{"formula": "Sn2HfSiO6", "sg": "R3", "case": "-3% biaxial strain in the (0001) plane", "xc": "r2SCAN+rVV10", "minimum optical phonon frequency ω_min at the Γ point (imaginary modes negative) [cm⁻¹]": 119.2}
{"formula": "Ti₂NbIn", "sg": "Fm3̄m", "xc": "DFT-PBEsol", "ΔE_f [eV per atom]": -0.1}
{"formula": "PtRhB₂", "sg": "F222", "xc": "MS-B86bl", "average volume per atom [Å³ per atom]": 13}
{"formula": "LaFe₂Si", "sg": "C2/m", "xc": "DFT-HSE06", "calculated bandgap [eV]": 0.0}
{"formula": "CdAl₂Te₄", "sg": "I422", "xc": "DFT-r2SCAN", "average volume per atom [Å³ per atom]": 31}
{"formula": "CoNiGe₂Si₂", "sg": "R3̄m", "xc": "DFT-r2SCAN", "ΔE_f [eV per atom]": -0.2}
{"formula": "CaAg₂Te₂", "sg": "P3̄m1", "xc": "SCAN+rVV10", "ΔE_f [eV per atom]": -0.7}
{"formula": "ordered RbBr₀.₂I₀.₈", "sg": "I4/mmm", "xc": "DFT-r2SCAN", "average volume per atom [Å³ per atom]": 49}
{"formula": "ordered GaP₀.₅As₀.₅", "sg": "P3m1", "case": "biaxially strained by -1% in the (0001) plane", "observed": "unstrained GaP0.5As0.5 (alloy, F-43m): band gap = 2.0 eV (300 K)", "xc": "r2SCANh", "calculated bandgap [eV]": 1.8}
{"formula": "InGa₂As₃", "sg": "C222₁", "xc": "AM05", "remark": "doubtful: it includes the strain energy of another functional's geometry", "ΔE_f [eV per atom]": -0.3}
{"formula": "LiFeCl₆", "sg": "P1̄", "xc": "DFT-r2SCAN", "remark": "doubtful", "electron effective mass m* [m₀]": 1.50}
{"formula": "B₆As₃PSb₂", "sg": "P1", "xc": "DFT-PBEsol", "ΔE_f [eV per atom]": 0.1}